First-principles data

At the r²SCAN+rVV10 level, a neutral missing oxygen atom (site 2 of 3) in Li₂MnTeO₆ (C2, monoclinic) (30 atoms per supercell, pure elements as reference) (remark: doubtful: it includes the strain energy of another functional's geometry) shows a defect formation enthalpy ΔHf of 2.81 eV.
Experimentally, RbUO3 (Pm-3m) has a volume of 16.15 Å³/atom (diffraction). According to SevenNet-l3i5 (machine-learned potential), RbUO3 (Pm-3m) has a volume of 16.6 Å3/atom.
According to r2SCAN, NiCuSb₂ (P3̄m1, trigonal) has an electronic density of states near the Fermi level (within about 0.2 eV) of 0.357 states/eV per atom and a mean magnitude of the group velocity on the Fermi surface of 7.717 10⁵ m/s.
According to r2SCAN, a neutral missing magnesium atom (12-fold site) in Ba₂Mg₁₇ (R3̄m, rhombohedral) (simulation box of 38 atoms) has an electronic density of states near the Fermi level (within about 0.4 eV) of 0.501 states/eV per atom.
According to LDA, a neutral missing zirconium atom in Mg₃Zr (P4/mmm, tetragonal) (simulation box of 48 atoms) has an electronic density of states near the Fermi level (within about 0.4 eV) of 0.671 states/eV per atom.
According to PBEsol+U, substitutional tungsten on the niobium site in orthorhombic perovskite KNbO₃ (site fraction 1/6) has a calculated largest energy gap near the Fermi level of 1.454 eV and a calculated HOMO-LUMO energy gap ΔEHL of 0.000 eV.
According to r2SCAN, substitutional silver on the copper site in Cu₂ZnGeS₃Te (Cm, monoclinic) (site fraction 1/8) has a unit cell dimension a of 7.822 Å, a b-axis length of 7.660 Å, a cell parameter along the c axis of 6.757 Å, a mean distance between the dopant and its 4 nearest neighbours of 2.567 Å and a relative change in volume per atom of 1.633 %.
According to M06-SX, Ti₃S₄Te₂ (C2/m, monoclinic) has an electronic density of states near the Fermi level (within about 0.4 eV) of 0.101 states/eV per atom.